Formula  Space group  System  Functional  Remark  Result  experimental value
alpha-FeSO4  Cmcm  -  GGA-PBE  -  magnetic moment 0.67 μB/atom  -
orthorhombic AuRbTe  Pmma  -  GGA-PBEsol  -  volume 35.5 Å³/atom  volume = 36.20 Å³/atom (diffraction)
monoclinic ordered InSb₀.₇₅As₀.₂₅  Cm  -  GGA-PBEsol  -  calculated band gap 0.00 eV  -
rhombohedral PbSiSn₂  R3m  -  TPSS  -  density of states within about 0.4 eV of the Fermi level 0.186 states/eV per atom  -
InAlP2  P-4m2  -  GGA-PBE  -  volume 23.4 Å³/atom  -
monoclinic NbS₂Se₂W  Pm  m/n superlattice, m = 2, n = 2  LDA  -  density of states within about 0.4 eV of the Fermi level 0.358 states/eV per atom  -
BiSbSe2Te  -  sheet  revPBE+D3(BJ)  -  calculated smallest direct gap 1.258 eV  -
molybdenum ditelluride  -  ultrathin sheet  GGA-PBEsol  -  electron affinity 2.84 eV  -
MoSeTe  -  ultrathin sheet, two monolayers stacked with a 180° twist, tellurium above molybdenum  PBE+D3(BJ)  -  calculated smallest direct gap 0.861 eV  -
rhombohedral AlLaLuO₆Y  R3  m/n superlattice, m = 1, n = 1  r²SCAN  -  density 6.542 g/cm³; mean distance to the nearest neighbour 2.055 Å; lattice constant a 5.584 Å; lattice constant c 14.82 Å; mean distance from Y to its 6 nearest neighbours 2.292 Å; mean distance from Lu to its 6 nearest neighbours 2.223 Å  -
tungsten disulphide  -  ultrathin sheet  optB88-vdW  -  ionization potential 5.92 eV  -
orthorhombic Ge₂NiPt  Pmc2₁  -  GGA-PBE  -  formation energy -0.39 eV/atom  -
monoclinic GeO₈SiZr₂  Pm  -  GGA-PBEsol  -  electron effective mass 0.52 m_e  -
zirconium(IV) sulfide  -  ultrathin sheet, bilayer, parallel stacking, S above subsurface S  LDA  -  electron affinity 5.61 eV  -
Sb₂SeTe₂  -  ultrathin sheet, bilayer, parallel stacking, Se above subsurface Te  PBE+D3(BJ)  doubtful  electron affinity 4.08 eV  -
hexagonal Ba₃BiP  P6₃/mmc  -  PET-OMat-S+D3(BJ) (machine-learned potential)  -  formation energy -0.85 eV/atom  -